Computed values

Sn7Ir2Ru (I4/mmm)
functional: r2SCAN
incompressibility: 129 GPa

TaBa2K3O6 (C2/m)
functional: r2SCAN+rVV10
incompressibility: 65 GPa

TlB2C6 (P6/mmm)
functional: r2SCAN
incompressibility: 99 GPa

Ga2Mo2TaB4 (Immm)
functional: r2SCAN
incompressibility: 250 GPa

Ag5Os6Re3Hf12 (Cmmm)
functional: r2SCAN
incompressibility: 190 GPa

Ta5Ti16LiC14O9 (P1)
functional: r2SCAN
incompressibility: 200 GPa

CsRbLa2Th2Ti2O12 (Pmma)
functional: r2SCAN
incompressibility: 76 GPa

NiHfGe (F-43m)
functional: r2SCAN
incompressibility: 157 GPa

ScNiBa2GeO3 (P4/nmm)
functional: r2SCAN+rVV10
incompressibility: 90 GPa

AlPd5Mn2 (Pbam)
functional: r2SCAN
incompressibility: 159 GPa

MoO3 (R3c)
functional: r2SCAN+U
incompressibility: 35 GPa

Li3Sb2P3O12 (P2_1/c)
functional: r2SCAN
incompressibility: 44 GPa

LiVO3 (R-3)
functional: r2SCAN+U
incompressibility: 101 GPa

GaCu2S3 (Cc)
functional: r2SCAN
incompressibility: 86 GPa

cubic BAs (F-43m)
functional: r2SCAN+rVV10
incompressibility: 143 GPa
experimental value: bulk modulus = 148 GPa (cubic)

PtRuLaSi2 (P4/nmm)
functional: r2SCAN
incompressibility: 150 GPa

TiW2Ga2B4 (Immm)
functional: r2SCAN
incompressibility: 251 GPa

LiZn2InSeS3 (Pmn21)
functional: r2SCAN+rVV10
incompressibility: 57 GPa

HfGeO4 (C2)
functional: r2SCAN
incompressibility: 223 GPa
experimental value: HfGeO4 (I41/a): bulk modulus = 242 GPa (high-pressure angle-dispersive powder X-ray diffraction)

TiBa3O5 (P4/ncc)
functional: r2SCAN
incompressibility: 57 GPa

YPd (Pnma)
functional: r2SCAN
incompressibility: 90 GPa

CoThC2 (Amm2)
functional: r2SCAN
incompressibility: 196 GPa

HoNaGe2Te4 (P2_1/m)
functional: r2SCAN+rVV10
incompressibility: 34 GPa

alpha-Co2P2O7
functional: r2SCAN+U
incompressibility: 131 GPa

Cu9Te (P4/nmm)
functional: r2SCAN
incompressibility: 49 GPa

Th2Pd6B (Fm-3m)
functional: r2SCAN
incompressibility: 144 GPa

Zn4N2ClF (I-42m)
functional: r2SCAN+rVV10
incompressibility: 95 GPa

LaCa3H9 (Cm)
functional: r2SCAN
incompressibility: 47 GPa

MgNa2I2Br2 (Cmmm)
functional: r2SCAN+rVV10
incompressibility: 19 GPa

Ga6Co5Mn (Immm)
functional: r2SCAN
incompressibility: 165 GPa

AgCu7 (Pmmm)
functional: r2SCAN
incompressibility: 151 GPa

ZnCuThBaSi2 (P3m1)
functional: r2SCAN
incompressibility: 73 GPa